{"formula": "MnFeSb", "sg": "P4/nmm, no. 129", "xc": "r²SCAN", "maximum magnetic moment on an individual atom [μ_B]": 4.15, "saturation magnetization [T]": 0.00, "absolute value of the spin polarization at EF [%]": 0.0, "energy of the lowest non-ferromagnetic order relative to the ferromagnetic state [meV per magnetic atom]": -57}
{"formula": "MnBrCl", "sg": "C2/m, no. 12", "xc": "r2SCAN+rVV10", "maximum magnetic moment on an individual atom [μ_B]": 4.44, "saturation magnetization [T]": 0.00, "energy of the lowest non-ferromagnetic order relative to the ferromagnetic state [meV per magnetic atom]": -5}
{"formula": "CaNi2", "sg": "P63/mmc", "xc": "r²SCAN", "maximum magnetic moment on an individual atom [μ_B]": 0.24, "saturation magnetization [T]": 0.07, "absolute value of the spin polarization at EF [%]": 27, "energy of the lowest non-ferromagnetic order relative to the ferromagnetic state [meV per magnetic atom]": 1}
{"formula": "PuPdSi3", "sg": "I4mm", "xc": "r²SCAN", "maximum magnetic moment on an individual atom [μ_B]": 5.02, "absolute value of the spin polarization at EF [%]": 70}
{"formula": "CeRu2C2", "sg": "Fddd", "xc": "r²SCAN", "maximum magnetic moment on an individual atom [μ_B]": 0.84, "saturation magnetization [T]": 0.00, "absolute value of the spin polarization at EF [%]": 0.0, "energy of the lowest non-ferromagnetic order relative to the ferromagnetic state [meV per magnetic atom]": -11}
{"formula": "full-Heusler Co2HfSi", "xc": "r²SCAN", "maximum magnetic moment on an individual atom [μ_B]": 1.18, "saturation magnetization [T]": 0.45, "absolute value of the spin polarization at EF [%]": 100, "energy of the lowest non-ferromagnetic order relative to the ferromagnetic state [meV per magnetic atom]": 146}
{"formula": "Pr2YPt2", "sg": "C2/m", "xc": "r²SCAN", "remark": "4f moments left out", "maximum magnetic moment on an individual atom [μ_B]": 0.08, "saturation magnetization [T]": 0.04, "absolute value of the spin polarization at EF [%]": 7}
{"formula": "LaFe2Ge2", "sg": "I4/mmm, no. 139", "xc": "r²SCAN", "maximum magnetic moment on an individual atom [μ_B]": 2.86, "saturation magnetization [T]": 0.69, "absolute value of the spin polarization at EF [%]": 41, "energy of the lowest non-ferromagnetic order relative to the ferromagnetic state [meV per magnetic atom]": 12}
{"formula": "SrGdPt2", "sg": "Pmmn", "xc": "r²SCAN", "remark": "the magnetic order is undecided", "maximum magnetic moment on an individual atom [μ_B]": 7.03, "saturation magnetization [T]": 0.00, "absolute value of the spin polarization at EF [%]": 0.0, "energy of the lowest non-ferromagnetic order relative to the ferromagnetic state [meV per magnetic atom]": -2}
{"formula": "BaGdPt2", "sg": "Pmn2_1, no. 31", "xc": "r²SCAN", "maximum magnetic moment on an individual atom [μ_B]": 7.06, "saturation magnetization [T]": 0.82, "absolute value of the spin polarization at EF [%]": 13, "energy of the lowest non-ferromagnetic order relative to the ferromagnetic state [meV per magnetic atom]": 6}
{"formula": "Gd2CF", "sg": "R-3m, no. 166", "xc": "r²SCAN", "remark": "the magnetic order is undecided", "maximum magnetic moment on an individual atom [μ_B]": 7.00, "saturation magnetization [T]": 2.51, "absolute value of the spin polarization at EF [%]": 22, "energy of the lowest non-ferromagnetic order relative to the ferromagnetic state [meV per magnetic atom]": 4}
{"formula": "Gd5Ni3", "sg": "P-1", "xc": "r²SCAN", "maximum magnetic moment on an individual atom [μ_B]": 7.30, "saturation magnetization [T]": 2.41, "absolute value of the spin polarization at EF [%]": 29, "energy of the lowest non-ferromagnetic order relative to the ferromagnetic state [meV per magnetic atom]": 11}
{"formula": "ZrNi4In", "sg": "F-43m, no. 216", "xc": "r²SCAN", "maximum magnetic moment on an individual atom [μ_B]": 0.08, "saturation magnetization [T]": 0.03, "absolute value of the spin polarization at EF [%]": 19}
{"formula": "Lu2YPt", "sg": "Pnma, no. 62", "xc": "r²SCAN", "maximum magnetic moment on an individual atom [μ_B]": 0.05, "saturation magnetization [T]": 0.05, "absolute value of the spin polarization at EF [%]": 6, "energy of the lowest non-ferromagnetic order relative to the ferromagnetic state [meV per magnetic atom]": 5}
{"formula": "LiNi3O6", "sg": "C2/m", "xc": "r2SCAN+U", "remark": "the magnetic order is undecided", "maximum magnetic moment on an individual atom [μ_B]": 0.93, "saturation magnetization [T]": 0.12, "energy of the lowest non-ferromagnetic order relative to the ferromagnetic state [meV per magnetic atom]": 0.0}
{"formula": "La2Pt", "sg": "Pnma, no. 62", "xc": "r²SCAN", "maximum magnetic moment on an individual atom [μ_B]": 0.07, "saturation magnetization [T]": 0.05, "absolute value of the spin polarization at EF [%]": 11}
{"formula": "CrTi6S8", "sg": "Pm, no. 6", "xc": "r²SCAN", "remark": "the magnetic order is undecided", "maximum magnetic moment on an individual atom [μ_B]": 3.24, "saturation magnetization [T]": 0.01, "absolute value of the spin polarization at EF [%]": 19, "energy of the lowest non-ferromagnetic order relative to the ferromagnetic state [meV per magnetic atom]": 4}
{"formula": "NbFeSi", "sg": "Pnma, no. 62", "xc": "r²SCAN", "maximum magnetic moment on an individual atom [μ_B]": 2.35, "saturation magnetization [T]": 0.00, "absolute value of the spin polarization at EF [%]": 0.0, "energy of the lowest non-ferromagnetic order relative to the ferromagnetic state [meV per magnetic atom]": -66}
{"formula": "UIr2Si2", "sg": "I4/mmm", "expt.": "UIr2Si2 (P4/nmm): ordered moment 0.1 μB (for U, neutron diffraction)", "xc": "r²SCAN", "maximum magnetic moment on an individual atom [μ_B]": 2.30, "saturation magnetization [T]": 0.00, "absolute value of the spin polarization at EF [%]": 0.0, "energy of the lowest non-ferromagnetic order relative to the ferromagnetic state [meV per magnetic atom]": -129}
{"formula": "LaZrBi", "sg": "I4/mmm, no. 139", "xc": "GGA-PBEsol", "remark": "the magnetic order is undecided", "maximum magnetic moment on an individual atom [μ_B]": 0.09, "saturation magnetization [T]": 0.04, "absolute value of the spin polarization at EF [%]": 28, "energy of the lowest non-ferromagnetic order relative to the ferromagnetic state [meV per magnetic atom]": 3}
{"formula": "UPt4Au", "sg": "F-43m, no. 216", "xc": "r²SCAN", "maximum magnetic moment on an individual atom [μ_B]": 1.98, "saturation magnetization [T]": 0.00, "absolute value of the spin polarization at EF [%]": 0.0, "energy of the lowest non-ferromagnetic order relative to the ferromagnetic state [meV per magnetic atom]": -8}
{"formula": "monoclinic copper(II) fluoride", "expt.": "ordered moment 0.75 μB (for Cu, at 1.9 K, by neutron diffraction, on a powder)", "xc": "r²SCAN", "maximum magnetic moment on an individual atom [μ_B]": 0.74, "saturation magnetization [T]": 0.00, "energy of the lowest non-ferromagnetic order relative to the ferromagnetic state [meV per magnetic atom]": -27}
{"formula": "NdRh2Sb2", "sg": "P4/nmm", "xc": "r²SCAN", "remark": "4f moments left out; the magnetic order is undecided", "maximum magnetic moment on an individual atom [μ_B]": 0.36, "saturation magnetization [T]": 0.04, "absolute value of the spin polarization at EF [%]": 3, "energy of the lowest non-ferromagnetic order relative to the ferromagnetic state [meV per magnetic atom]": -1}
{"formula": "Cs2Ba5Au11Sn2", "sg": "R-3m, no. 166", "xc": "GGA-PBE", "maximum magnetic moment on an individual atom [μ_B]": 0.09, "saturation magnetization [T]": 0.02, "absolute value of the spin polarization at EF [%]": 8, "energy of the lowest non-ferromagnetic order relative to the ferromagnetic state [meV per magnetic atom]": 2}
{"formula": "Ba5Bi3", "sg": "P6_3/mcm, no. 193", "xc": "GGA-PBE", "maximum magnetic moment on an individual atom [μ_B]": 0.06, "saturation magnetization [T]": 0.03, "absolute value of the spin polarization at EF [%]": 42, "energy of the lowest non-ferromagnetic order relative to the ferromagnetic state [meV per magnetic atom]": 28}
{"formula": "VRhSb", "sg": "Pnma, no. 62", "xc": "r²SCAN", "maximum magnetic moment on an individual atom [μ_B]": 2.31, "saturation magnetization [T]": 0.00, "energy of the lowest non-ferromagnetic order relative to the ferromagnetic state [meV per magnetic atom]": -166.7}
{"formula": "EuPt2Si2", "sg": "P4/nmm, no. 129", "xc": "r²SCAN", "maximum magnetic moment on an individual atom [μ_B]": 6.70, "saturation magnetization [T]": 0.00, "absolute value of the spin polarization at EF [%]": 0.0, "energy of the lowest non-ferromagnetic order relative to the ferromagnetic state [meV per magnetic atom]": -9}
{"formula": "Ti4VSn3", "sg": "P-31m, no. 162", "xc": "r²SCAN", "maximum magnetic moment on an individual atom [μ_B]": 1.41, "saturation magnetization [T]": 0.05, "absolute value of the spin polarization at EF [%]": 21}
{"formula": "ScFe4Al8", "sg": "I4/mmm, no. 139", "expt.": "ordered moment 1.19 μB (single crystal, for Fe, 8 K, single-crystal neutron diffraction)", "xc": "r²SCAN", "maximum magnetic moment on an individual atom [μ_B]": 1.93, "saturation magnetization [T]": 0.42, "absolute value of the spin polarization at EF [%]": 44, "energy of the lowest non-ferromagnetic order relative to the ferromagnetic state [meV per magnetic atom]": 9}
{"formula": "rock-salt gadolinium phosphide", "xc": "r²SCAN", "remark": "the magnetic order is undecided", "maximum magnetic moment on an individual atom [μ_B]": 7.02, "saturation magnetization [T]": 0.00, "absolute value of the spin polarization at EF [%]": 0.0, "energy of the lowest non-ferromagnetic order relative to the ferromagnetic state [meV per magnetic atom]": -1}
{"formula": "LuThSb", "sg": "I4/mmm, no. 139", "xc": "r2SCAN+rVV10", "remark": "the magnetic order is undecided", "maximum magnetic moment on an individual atom [μ_B]": 0.16, "saturation magnetization [T]": 0.00, "absolute value of the spin polarization at EF [%]": 0.0, "energy of the lowest non-ferromagnetic order relative to the ferromagnetic state [meV per magnetic atom]": -1.5}
{"formula": "BaYPb", "sg": "P4/nmm", "xc": "GGA-PBE", "maximum magnetic moment on an individual atom [μ_B]": 0.34, "saturation magnetization [T]": 0.00, "absolute value of the spin polarization at EF [%]": 0.0, "energy of the lowest non-ferromagnetic order relative to the ferromagnetic state [meV per magnetic atom]": -4}